When In2NP (R3m, no. 160) is calculated with vdW-DF-cx, the mean atomic volume is 20.7 A^3/atom. We ran DFT-r2SCAN on NbTaSr2N2O4 (P4cc, no. 103) (under 5 GPa) and found that its mean atomic volume is 12.9 A^3/atom. We ran DFT-PBEsol on RePt6Zn (P4/mmm) and found that its mean atomic volume is 14.7 A^3/atom. When LiSrSb (P6_3/mmc, no. 194) is calculated with WC, the mean atomic volume is 27.4 A^3/atom. As measured, LiSrSb (Pnma) has a volume of 27.29 Å³/atom (diffraction). We ran DFT-PBEsol on KSnAs (P63mc) and found that its mean atomic volume is 31.0 A^3/atom. Measurements on KSnAs (P63mc) find a volume of 31.21 Å³/atom (diffraction). When C8H8I4 (P2_1/c, no. 14) (uniaxial strain ∥ [010]: +1%) is calculated with r²SCAN+D3(BJ), the mean atomic volume is 15.4 A^3/atom. We ran PET-OMat-S (machine-learned potential) on NiCuRu4 (P3m1, no. 156) and found that its mean atomic volume is 13.2 A^3/atom. When MgCdHg4Zn2Te8 (Cm) is calculated with DFT-PBEsol, the mean atomic volume is 32.7 A^3/atom.